Computed values

GFN1-xTB (tight binding) gives Ga2Al2SbAs3 [No. 8] a G_VRH of 24.24 GPa, a Hill Young's modulus EH of 64.12 GPa, a VRH Poisson's ratio of 0.323, an empirically predicted hardness HV of 3.660 GPa, a polycrystalline longitudinal sound velocity of 4.441 km s⁻¹ and a transverse acoustic velocity vT in polycrystalline form of 2.272 km s⁻¹. MACE-MPA-0 (machine-learned potential) gives YSmCuO4 [I4mm] a G_VRH of 56.48 GPa, a Hill Young's modulus EH of 150.0 GPa, an elastic stiffness constant C11 of 264.7 GPa, an elastic stiffness constant C12 of 140.6 GPa, an elastic stiffness constant C13 of 69.95 GPa and an elastic stiffness constant C33 of 236.7 GPa. As measured, BN (cubic, F-43m) has a Poisson's ratio of 0.15. As measured, BN (phase not stated) has a Young's modulus of 33.8 GPa (ceramic, 298 K, perpendicular to grain). As measured, BN (zincblende, F-43m) has a shear modulus of 399 GPa (single crystal, Brillouin scattering). GFN1-xTB (tight binding) gives rock-salt BN a G_VRH of 285.6 GPa, a Hill Young's modulus EH of 683.1 GPa, a total energy with respect to the R3m structure of 1696 meV per atom and a VRH Poisson's ratio of 0.196. Stillinger-Weber (force field) gives CdZn3Te4 [P-43m] a G_VRH of 21.64 GPa, a Hill Young's modulus EH of 57.21 GPa, an elastic stiffness constant C11 of 76.50 GPa, an elastic stiffness constant C12 of 42.07 GPa and an elastic stiffness constant C44 of 25.21 GPa. SevenNet-l3i5 (machine-learned potential) predicts that Pb2TiVO6 [No. 123] has a G_VRH of 69.43 GPa, a Hill Young's modulus EH of 182.4 GPa, an elastic stiffness constant C11 of 227.8 GPa, an elastic stiffness constant C12 of 122.1 GPa, an elastic stiffness constant C13 of 127.8 GPa and an elastic stiffness constant C33 of 263.6 GPa. Experimentally, GaAs (F-43m) has a shear modulus of 46.6 GPa, a Young's modulus of 117 GPa, a Poisson's ratio of 0.24, a Knoop hardness of 750 kgf/mm² (50 g load) and a longitudinal speed of sound of 5.09 km/s (298 K). GFN1-xTB (tight binding) gives 2H-GaAs a G_VRH of 30.10 GPa, a Hill Young's modulus EH of 76.54 GPa, an E − EZB of 4.44 meV per atom, a VRH Poisson's ratio of 0.271, an empirically predicted hardness HV of 4.545 GPa and a polycrystalline longitudinal sound velocity of 4.385 km s⁻¹. PET-OMAD-S (machine-learned potential) gives Zr2RuNb2N5 [No. 160] a G_VRH of 119.5 GPa, a Hill Young's modulus EH of 310.5 GPa, an elastic stiffness constant C11 of 450.1 GPa, an elastic stiffness constant C12 of 175.2 GPa, an elastic stiffness constant C13 of 199.5 GPa and an elastic stiffness constant C33 of 306.4 GPa. Measurements on Tc (P63/mmc) find a shear modulus of 122 GPa (hcp, polycrystal, 298 K) and a Young's modulus of 322 GPa (hcp, polycrystal, 298 K). SevenNet-l3i5 (machine-learned potential) predicts that hcp Tc [No. 194] has a G_VRH of 54.03 GPa, a Hill Young's modulus EH of 152.7 GPa, an elastic stiffness constant C11 of 360.7 GPa, an elastic stiffness constant C12 of 266.0 GPa, an elastic stiffness constant C13 of 243.9 GPa and an elastic stiffness constant C33 of 397.7 GPa. PET-MAD-S 1.6 (machine-learned potential) predicts that Zr4CN3 [No. 221] (at 7.5 GPa) has a G_VRH of 159.1 GPa, a Hill Young's modulus EH of 393.7 GPa, an elastic stiffness constant C11 of 568.3 GPa, an elastic stiffness constant C12 of 90.10 GPa, an elastic stiffness constant C44 of 120.5 GPa and a VRH Poisson's ratio of 0.237. PET-OMAD-S (machine-learned potential) gives Ti2W5 [No. 69] a G_VRH of 76.14 GPa, a Hill Young's modulus EH of 205.3 GPa, a VRH Poisson's ratio of 0.348, a polycrystalline longitudinal sound velocity of 4.618 km s⁻¹, a transverse acoustic velocity vT in polycrystalline form of 2.227 km s⁻¹ and a ΘD (elastic) of 297.8 K. GFN1-xTB (tight binding) gives Sn5Si [No. 164] a G_VRH of 15.56 GPa, a Hill Young's modulus EH of 42.86 GPa, an elastic stiffness constant C11 of 82.72 GPa, an elastic stiffness constant C12 of 56.80 GPa, an elastic stiffness constant C13 of 35.69 GPa and an elastic stiffness constant C33 of 100.4 GPa. PET-OMat-S (machine-learned potential) predicts that Ni2InSn [Fm-3m] has a G_VRH of 24.32 GPa, a Hill Young's modulus EH of 68.10 GPa, an elastic stiffness constant C11 of 138.1 GPa, an elastic stiffness constant C12 of 101.3 GPa, an elastic stiffness constant C44 of 29.28 GPa and a VRH Poisson's ratio of 0.400. PET-OMat-S (machine-learned potential) gives Cr4MoN5 [No. 187] a G_VRH of 170.7 GPa, a Hill Young's modulus EH of 441.1 GPa, an elastic stiffness constant C11 of 587.1 GPa, an elastic stiffness constant C12 of 217.8 GPa, an elastic stiffness constant C13 of 186.4 GPa and an elastic stiffness constant C33 of 856.8 GPa. PET-MAD-S 1.6+D3(BJ) (machine-learned potential) predicts that ZnSiN2 [R3m] has a G_VRH of 100.0 GPa, a Hill Young's modulus EH of 255.8 GPa, an elastic stiffness constant C11 of 355.1 GPa, an elastic stiffness constant C12 of 116.0 GPa, an elastic stiffness constant C13 of 99.86 GPa and an elastic stiffness constant C33 of 387.1 GPa. GGA-PBEsol predicts that Hg3S2Se [Imm2] (on the lattice of Cd3S2Se) (remark: doubtful) has a G_VRH of 13.49 GPa, a Hill Young's modulus EH of 37.84 GPa, a VRH Poisson's ratio of 0.403, a polycrystalline longitudinal sound velocity of 3.219 km s⁻¹, a transverse acoustic velocity vT in polycrystalline form of 1.299 km s⁻¹ and a ΘD (elastic) of 148.2 K. r²SCAN predicts that GeSnO2 [No. 99] has a G_VRH of 23.27 GPa, a Hill Young's modulus EH of 58.96 GPa, an elastic stiffness constant C11 of 110.1 GPa, an elastic stiffness constant C12 of 106.6 GPa and an elastic stiffness constant C13 of 8.80 GPa.